{"compound": "La2PdCuGe2", "space_group": "P-6m2", "system": "+0.8% uniaxial strain along [1-100]", "method": "HISS", "mean density of states in a window of roughly ±0.2 eV centred on EF [states/eV per atom]": 0.325, "ΔE vs. the undeformed cell [meV per atom]": 0.443, "tension-positive uniaxial stress [GPa]": 0.866}
{"compound": "Ir₃Al₅", "space_group": "P2/m", "method": "HSE12s+SOC", "mean density of states in a window of roughly ±0.2 eV centred on EF [states/eV per atom]": 0.215}
{"compound": "GaAl₅P₆", "space_group": "C222", "method": "PET-OMAD-S (machine-learned potential)", "volume [Å^3/atom]": 20.4}
{"compound": "NbRu4Mo", "space_group": "P-6m2", "method": "HSE06", "mean density of states in a window of roughly ±0.2 eV centred on EF [states/eV per atom]": 0.267}
{"compound": "Mg₂ZrIn", "space_group": "P4/mmm", "method": "SOGGA11", "remark": "without LO-TO splitting", "highest optical phonon frequency at Γ [cm-1]": 247}
{"compound": "In₃Ga₅P₂As₆", "space_group": "R3m", "method": "r2SCANh", "volume [Å^3/atom]": 24.0}
{"compound": "MoSbAs", "space_group": "C2/m", "method": "PET-MAD-S 1.6 (machine-learned potential)", "formation enthalpy [eV/atom]": -0.04}
{"compound": "famatinite Cu₃SbS₄", "system": "under biaxial strain of +0.8% in the (100) plane", "method": "r2SCAN", "mean density of states in a window of roughly ±0.2 eV centred on EF [states/eV per atom]": 0.152, "ΔE vs. the undeformed cell [meV per atom]": 0.629, "⟨σ∥⟩ (tension positive) [GPa]": 0.640}
{"compound": "KInSe₂", "space_group": "P-3m1", "method": "optB88-vdW", "volume [Å^3/atom]": 27.8, "lab value": "KInSe2 (C2/c): volume 31.17 Å³/atom (diffraction)"}
{"compound": "CsFeF₆", "space_group": "R-3m", "method": "r2SCAN+SOC", "net magnetization [Bohr magnetons per atom]": 0.37}
{"compound": "diniobium carbide", "space_group": "Pnnm", "method": "r2SCAN", "room-temperature resistivity [μΩ cm]": 21.1, "lab value": "Nb2C (hcp, P63/mmc): resistivity 65 μΩ cm (298 K)"}
{"compound": "BaAgBiS₃", "space_group": "P2₁/m", "method": "mTASK", "me* [m_e]": 0.48}
{"compound": "WRe₂S₅Te", "space_group": "P3m1", "method": "r2SCAN+rVV10", "volume [Å^3/atom]": 19.0}
{"compound": "ZrNb", "space_group": "P4/nmm", "method": "PBEsol", "remark": "doubtful", "c-axis unscreened plasma energy [eV]": 5.091}
{"compound": "TiPt₃", "space_group": "I4/mmm", "method": "PBEsol", "(ρλ)_ab [10⁻¹⁶ Ω m²]": 18.21, "c-axis resistivity–mean free path product [10⁻¹⁶ Ω m²]": 11.83}
{"compound": "CoPtFe", "space_group": "Imm2", "method": "PBEsol", "net magnetization [Bohr magnetons per atom]": 1.58}
{"compound": "inverse perovskite Sr₃SnO", "method": "HSE06", "volume [Å^3/atom]": 27.3}
{"compound": "antifluorite rubidium oxide", "method": "PBE0-1/3", "theoretical band gap [eV]": 4.06}
{"compound": "Al₃PSb₂", "space_group": "P3m1", "system": "P = 4.5 GPa", "method": "PBEsol on HSE06 bands + spin-orbit coupling", "300 K electron mobility averaged over x, y and z [cm²/Vs]": 267.3, "mobility of electrons within the basal plane at room temperature [cm²/Vs]": 297.7, "electron mobility along the c axis at room temperature [cm²/Vs]": 206.6, "μh (300 K, directional average) [cm²/Vs]": 817.0, "mobility of holes parallel to the basal plane at room temperature [cm²/Vs]": 1127, "hole mobility along the c axis at room temperature [cm²/Vs]": 197.6}
{"compound": "indium arsenate", "space_group": "I-4", "method": "TASK", "me* [m_e]": 0.60}
{"compound": "BaTiAs2", "space_group": "P63/mmc", "system": "+3.6% biaxial strain in the (0001) plane", "method": "HISS", "ΔE vs. the undeformed cell [meV per atom]": 21.36, "⟨σ∥⟩ (tension positive) [GPa]": 3.862}
{"compound": "Al3N2As", "space_group": "P63mc", "system": "on the lattice of Ga3N2As", "method": "r2SCAN+rVV10", "mean density of states in a window of roughly ±0.4 eV centred on EF [states/eV per atom]": 0.085}
{"compound": "NiNbP₂", "space_group": "P6₃/mmc", "method": "r2SCAN", "volumetric mass density [g/cm3]": 6.321, "mean distance to the closest neighbouring atom [Å]": 2.357, "cell parameter a [Å]": 3.375, "c-axis lattice parameter [Å]": 11.38, "mean bond length between the Nb site and its 8 nearest neighbours [Å]": 2.616, "lab value": "NiNbP2 (orthorhombic, Pnma): density 6.25 g/cm³ (directly measured density)"}
{"compound": "Cs₂ZrBr₅I", "space_group": "I4mm", "method": "LDA", "average high-frequency dielectric constant": 3.647, "n_avg (long-wavelength limit, mean over directions)": 1.910, "Δn (ne − no)": 0.041}